First-principles data

[Boltzmann equation in r²SCAN+rVV10] Be1 Bi2 Cs6 Te1 (R-3m), temperature: 300: mean lattice thermal conductivity in r2SCAN with dispersion forces at 300 K = 0.49 W/(m K), lattice thermal conductivity in its worst direction at 300 K by the Boltzmann equation in r2SCAN = 0.43 W/(m K), ratio of the best direction's lattice thermal conductivity to the worst's at 300 K by the Boltzmann equation in r2SCAN = 1.22, mean width of the phonons, as a share of their frequency, at 300 K by the Boltzmann equation in r2SCAN = 4.30 %, share of the lattice thermal conductivity that is tunnelling between modes at 300 K by the Boltzmann equation in r2SCAN = 14.51 %
[Boltzmann equation in r²SCAN+D4] As1 Ir1 S1 (R3m), temperature: 300: mean lattice thermal conductivity in r2SCAN with dispersion forces at 300 K = 53.0 W/(m K), lattice thermal conductivity in its worst direction at 300 K by the Boltzmann equation in r2SCAN = 35.33 W/(m K), ratio of the best direction's lattice thermal conductivity to the worst's at 300 K by the Boltzmann equation in r2SCAN = 1.76, mean width of the phonons, as a share of their frequency, at 300 K by the Boltzmann equation in r2SCAN = 0.32 %, share of the lattice thermal conductivity that is tunnelling between modes at 300 K by the Boltzmann equation in r2SCAN = 0.10 %
[Boltzmann equation in r²SCAN+rVV10] ZnSiAs2 (P-42c), temperature: 300: mean lattice thermal conductivity in r2SCAN with dispersion forces at 300 K = 21.5 W/(m K), lattice thermal conductivity in its worst direction at 300 K by the Boltzmann equation in r2SCAN = 21.17 W/(m K), ratio of the best direction's lattice thermal conductivity to the worst's at 300 K by the Boltzmann equation in r2SCAN = 1.02, mean width of the phonons, as a share of their frequency, at 300 K by the Boltzmann equation in r2SCAN = 0.47 %; vs observed: ZnSiAs2 (I-42d): thermal conductivity = 14 W/(m K) (300 K)
[Boltzmann equation in r²SCAN+rVV10] ZnGa2GeN4 (I-42m), temperature: 300: mean lattice thermal conductivity in r2SCAN with dispersion forces at 300 K = 93.0 W/(m K), lattice thermal conductivity in its worst direction at 300 K by the Boltzmann equation in r2SCAN = 91.68 W/(m K), ratio of the best direction's lattice thermal conductivity to the worst's at 300 K by the Boltzmann equation in r2SCAN = 1.04, mean width of the phonons, as a share of their frequency, at 300 K by the Boltzmann equation in r2SCAN = 0.37 %, share of the lattice thermal conductivity that is tunnelling between modes at 300 K by the Boltzmann equation in r2SCAN = 0.20 %
[Boltzmann equation in r²SCAN+rVV10] Hf1 O3 Sn1 (R-3), temperature: 300: mean lattice thermal conductivity in r2SCAN with dispersion forces at 300 K = 10.0 W/(m K), mean width of the phonons, as a share of their frequency, at 300 K by the Boltzmann equation in r2SCAN = 1.80 %, share of the lattice thermal conductivity that is tunnelling between modes at 300 K by the Boltzmann equation in r2SCAN = 2.00 %
[Boltzmann equation in r²SCAN+rVV10] ZnBeTeSe (R3m), temperature: 300: mean lattice thermal conductivity in r2SCAN with dispersion forces at 300 K = 21.9 W/(m K), lattice thermal conductivity in its worst direction at 300 K by the Boltzmann equation in r2SCAN = 19.15 W/(m K), ratio of the best direction's lattice thermal conductivity to the worst's at 300 K by the Boltzmann equation in r2SCAN = 1.22, mean width of the phonons, as a share of their frequency, at 300 K by the Boltzmann equation in r2SCAN = 0.54 %, share of the lattice thermal conductivity that is tunnelling between modes at 300 K by the Boltzmann equation in r2SCAN = 0.25 %
[Boltzmann equation in r²SCAN+rVV10] Bi1 Cs1 Mn1 (P4/nmm), temperature: 300 (remark: without scattering by spins): mean lattice thermal conductivity in r2SCAN with dispersion forces at 300 K = 2.21 W/(m K), lattice thermal conductivity in its worst direction at 300 K by the Boltzmann equation in r2SCAN = 0.84 W/(m K), ratio of the best direction's lattice thermal conductivity to the worst's at 300 K by the Boltzmann equation in r2SCAN = 3.46
[Boltzmann equation in r²SCAN+rVV10] Ba2 Bi2 Ca1 (Cmc2_1), temperature: 300: mean lattice thermal conductivity in r2SCAN with dispersion forces at 300 K = 1.05 W/(m K), lattice thermal conductivity in its worst direction at 300 K by the Boltzmann equation in r2SCAN = 0.89 W/(m K), ratio of the best direction's lattice thermal conductivity to the worst's at 300 K by the Boltzmann equation in r2SCAN = 1.45, mean width of the phonons, as a share of their frequency, at 300 K by the Boltzmann equation in r2SCAN = 1.50 %, share of the lattice thermal conductivity that is tunnelling between modes at 300 K by the Boltzmann equation in r2SCAN = 6.00 %
[Boltzmann equation in r²SCAN+rVV10] Mo1 S4 W1 (P-6m2), temperature: 300: mean lattice thermal conductivity in r2SCAN with dispersion forces at 300 K = 97.1 W/(m K), lattice thermal conductivity in its worst direction at 300 K by the Boltzmann equation in r2SCAN = 1.79 W/(m K), ratio of the best direction's lattice thermal conductivity to the worst's at 300 K by the Boltzmann equation in r2SCAN = 80.64, mean width of the phonons, as a share of their frequency, at 300 K by the Boltzmann equation in r2SCAN = 0.17 %, share of the lattice thermal conductivity that is tunnelling between modes at 300 K by the Boltzmann equation in r2SCAN = 0.03 %
[Boltzmann equation in r²SCAN+rVV10] LiTaSe2 (R3m), temperature: 300: mean lattice thermal conductivity in r2SCAN with dispersion forces at 300 K = 7.8 W/(m K), lattice thermal conductivity in its worst direction at 300 K by the Boltzmann equation in r2SCAN = 2.83 W/(m K), ratio of the best direction's lattice thermal conductivity to the worst's at 300 K by the Boltzmann equation in r2SCAN = 3.65, mean width of the phonons, as a share of their frequency, at 300 K by the Boltzmann equation in r2SCAN = 2.15 %, share of the lattice thermal conductivity that is tunnelling between modes at 300 K by the Boltzmann equation in r2SCAN = 0.86 %
[Boltzmann equation in r²SCAN+rVV10] Al1 Br4 Cl2 Sc1 (C2), temperature: 300: mean lattice thermal conductivity in r2SCAN with dispersion forces at 300 K = 2.07 W/(m K), lattice thermal conductivity in its worst direction at 300 K by the Boltzmann equation in r2SCAN = 0.61 W/(m K), ratio of the best direction's lattice thermal conductivity to the worst's at 300 K by the Boltzmann equation in r2SCAN = 5.02, mean width of the phonons, as a share of their frequency, at 300 K by the Boltzmann equation in r2SCAN = 2.93 %, share of the lattice thermal conductivity that is tunnelling between modes at 300 K by the Boltzmann equation in r2SCAN = 6.26 %
[Boltzmann equation in r²SCAN+rVV10] Ge1 Ru2 Zr1 (Fm-3m), temperature: 300: mean lattice thermal conductivity in r2SCAN with dispersion forces at 300 K = 19.6 W/(m K), lattice thermal conductivity in its worst direction at 300 K by the Boltzmann equation in r2SCAN = 19.62 W/(m K), ratio of the best direction's lattice thermal conductivity to the worst's at 300 K by the Boltzmann equation in r2SCAN = 1.00, mean width of the phonons, as a share of their frequency, at 300 K by the Boltzmann equation in r2SCAN = 0.35 %, share of the lattice thermal conductivity that is tunnelling between modes at 300 K by the Boltzmann equation in r2SCAN = 0.85 %